Computed values

crystal	symmetry	system	functional	remark	result	expt.
BiSb4S8	F-43m, cubic	-	r2SCAN+rVV10	-	ΔHf -0.18 eV atom⁻¹	-
Nb5As4	I4/m, tetragonal	-	r2SCAN meta-GGA	-	cell volume per atom 18.9 Å³/atom	-
CuNbW2Te6	Cmc21	-	HSE06 hybrid DFT	-	calculated minimum direct energy gap 0.68 eV	-
Mo11Si5	I422	-	r2SCAN meta-GGA	-	density 8.46 g/cm^3; crystal binding energy relative to isolated atoms 5.54 eV atom⁻¹; DOS at EF 0.673 per eV per atom	-
SnAu2BaS4	I222, orthorhombic	-	perturbation theory (r2SCAN)	-	high-frequency dielectric constant ε∞ used in the AMSET calculation 6.3	-
PbZr6Te	Pm-3, cubic	-	linear response in r2SCAN	-	electron-phonon coupling strength 1.46	-
Ir2Si3S3	R-3, rhombohedral	-	r2SCAN+rVV10	-	density 6.93 g/cm^3; energy relative to the most stable decomposition products -1 meV atom⁻¹; crystal binding energy relative to isolated atoms 5.59 eV atom⁻¹	-
Ni3MgO4(100)	Pm-3m, cubic	-	r2SCAN+U	-	surface energy 1.14 J/m2	-
WBa2O5	Pnma, orthorhombic	-	HSE06 hybrid DFT	-	calculated minimum direct energy gap 4.32 eV	band gap = 3.9 eV (powder, UV-vis diffuse reflectance)
BiScS3	R3m	-	r2SCAN meta-GGA	with spin-orbit coupling	energy relative to the most stable decomposition products 72 meV atom⁻¹	-
ordered Ga0.2Al0.8P	R3m, rhombohedral	temperature: 300, grain: 20	Boltzmann equation in r2SCAN+rVV10	-	direction-averaged lattice contribution to the thermal conductivity at 300 K from Boltzmann transport theory at the r2SCAN level 53.50 W/m-K; smallest eigenvalue of the κL tensor at 300 K (r2SCAN-BTE) 30.54 W/m-K; r2SCAN Boltzmann-transport lattice thermal conductivity anisotropy (highest/lowest direction) at 300 K 2.13; mean fractional phonon linewidth at T = 300 K from r²SCAN Boltzmann transport calculations 0.40 %; coherence fraction κC/(κP + κC) at 300 K from r2SCAN BTE calculations 0.17 %; mean phonon thermal conductivity κph at 300 K and 20 nm grain size calculated using r2SCAN with van der Waals corrections 8.1 W/m-K	-
Fe3Pd	Pm-3n	-	GGA-PBEsol	-	phonon-limited resistivity along the most conductive direction at 300 K 5.11 μΩ·cm; average phonon-limited current spin polarization 97 %; magnitude of the average transport spin polarization (electron–phonon scattering only) 97 %; phonon-limited current spin polarization P, maximized over direction 97 %	-